Computed values

| crystal | symmetry | theory | result | expt. |
|---|---|---|---|---|
| ScNi2Si2 | I4/mmm | DFT-r2SCAN | r2SCAN electron-phonon resistivity at room temperature in the lowest-resistivity direction 11.01 μΩ·cm | - |
| Ca2CuSi | Amm2 | DFT-r2SCAN | r2SCAN electron-phonon resistivity at room temperature in the lowest-resistivity direction 20.24 μΩ·cm; r2SCAN electrical resistivity anisotropy ratio (max/min) 2.42; r2SCAN electron-phonon resistivity at 77 K in the Ziman approximation 4.68 μΩ·cm; temperature coefficient of resistivity (TCR) due to electron-phonon scattering at room temperature, calculated with r2SCAN 0.363 % per K; Drude relaxation time at room temperature (r2SCAN) 16.2 fs; r2SCAN plasma frequency 3.23 eV | - |
| ScPtSi | Pnma | DFT-r2SCAN | r2SCAN electron-phonon resistivity at room temperature in the lowest-resistivity direction 17.88 μΩ·cm | - |
| Ti2N2F | I4/mmm | DFT-r2SCAN | r2SCAN electron-phonon resistivity at room temperature in the lowest-resistivity direction 30.69 μΩ·cm | - |
| CuGa3 | Immm | DFT-r2SCAN | r2SCAN electron-phonon resistivity at room temperature in the lowest-resistivity direction 10.51 μΩ·cm | - |
| TiTaSi | Fmmm | DFT-r2SCAN | r2SCAN electron-phonon resistivity at room temperature in the lowest-resistivity direction 17.24 μΩ·cm; r2SCAN electrical resistivity anisotropy ratio (max/min) 2.42; r2SCAN electron-phonon resistivity at 77 K in the Ziman approximation 3.70 μΩ·cm; relative temperature coefficient of the electron-phonon resistivity, d(ln ρ)/dT, at room temperature 0.380 % per K; Drude relaxation time at room temperature (r2SCAN) 12.0 fs; r2SCAN plasma frequency 3.79 eV | - |
| Zr4BN | Imma | DFT-r2SCAN | r2SCAN electron-phonon resistivity at room temperature in the lowest-resistivity direction 27.34 μΩ·cm | - |
| PtTe2 (platinum ditelluride) | P-3m1 | DFT-r2SCAN | r2SCAN electron-phonon resistivity at room temperature in the lowest-resistivity direction 32.63 μΩ·cm; r2SCAN electrical resistivity anisotropy ratio (max/min) 1.03; r2SCAN electron-phonon resistivity at 77 K in the Ziman approximation 6.40 μΩ·cm; temperature coefficient of resistivity (TCR) due to electron-phonon scattering at room temperature, calculated with r2SCAN 0.349 % per K; Drude relaxation time at room temperature (r2SCAN) 11.7 fs; r2SCAN plasma frequency 3.55 eV | plasma energy 3.43 eV (in the basal plane, at 10 K, from infrared reflectivity, on a single crystal) |